First-principles data

| formula | space group | method | volume per atom [Å3/atom] | observed |
|---|---|---|---|---|
| Li2TcBr6 | P312, #149 | r²SCAN+rVV10 | 25 | - |
| Li2PtS2 | C2/m, #12 | r²SCAN+D4 | 16 | - |
| ZrNbSi | I4/mmm, #139 | PBE | 18 | - |
| CsCd4As3 | R-3m, #166 | HSE06 | 29 | CsCd4As3 (P4/mmm): volume = 27.29 Å³/atom (200 K, diffraction) |
| HfTaMo2 | Fm-3m, #225 | PBE | 18 | - |
| Ni9O10 | P-1 | r²SCAN+U | 9 | - |
| TlSc2F7 | Cmmm, #65 | r²SCAN+rVV10 | 14 | - |
| BaCu2TiS4 | Ama2, #40 | PBE | 23 | - |
| RbAg3Te2 | P-1, #2 | r²SCAN+rVV10 | 28 | RbAg3Te2 (C2/m): volume = 28.47 Å³/atom (diffraction) |
| MnNb2O6 | P42/mnm, #136 | r2SCAN | 12 | MnNb2O6 (Pbcn): volume = 11.73 Å³/atom (diffraction) |
| RbTl2F7 | I4/mmm, #139 | r2SCAN | 15 | - |
| Ge2O3Cl2 | Ccc2 | r²SCAN+D4 | 22 | - |
| Rb5AgSe3 | Cmc21, #36 | r2SCAN | 43 | - |
| K3Zn2MnF9 | P4/mmm | r²SCAN+U | 14 | - |
| CaGaSi | P-6m2, #187 | r2SCAN | 21 | - |
| La4Fe3O12 | P-1, #2 | r2SCAN | 13 | - |
| Ga4B9N9S4 | P3m1, #156 | r²SCAN+rVV10 | 13 | - |
| Li3BO3 | R3m, #160 | PBE0 | 9 | Li3BO3 (P21/c): volume = 8.74 Å³/atom (diffraction) |
| Li3In | C2/m, #12 | PBE | 19 | - |
| KPrO2 | R-3m | HSE06 | 18 | volume = 17.83 Å³/atom (diffraction) |
| trirutile LiV2F6 | - | PBE | 12 | - |
| MgPdTe | F-43m, #216 | PBE | 22 | - |
| CsYZn3Te5 | R3m, #160 | r2SCAN | 33 | - |
| HfFe3B2 | P6/mmm, #191 | PBE | 11 | - |
| Sc2Hf2ZrPt5 | P4/mmm, #123 | r2SCAN | 18 | - |
| SrGe2N2 | P-3m1, #164 | r2SCAN | 17 | - |
| Lu2BiO4Cl | Cmcm, #63 | PBE | 16 | - |
| ZrVB4 | P6/mmm, #191 | r2SCAN | 9 | - |
| cubic perovskite SrRhO3 | - | r2SCAN | 12 | - |
| Li2ReN3 | Imm2, #44 | PBE | 12 | - |
| KZnAs | P-6m2 | PBE | 27 | KZnAs (P63/mmc): volume = 26.43 Å³/atom (diffraction) |
| BaCaCl2F2 | P4mm, #99 | r²SCAN+rVV10 | 20 | - |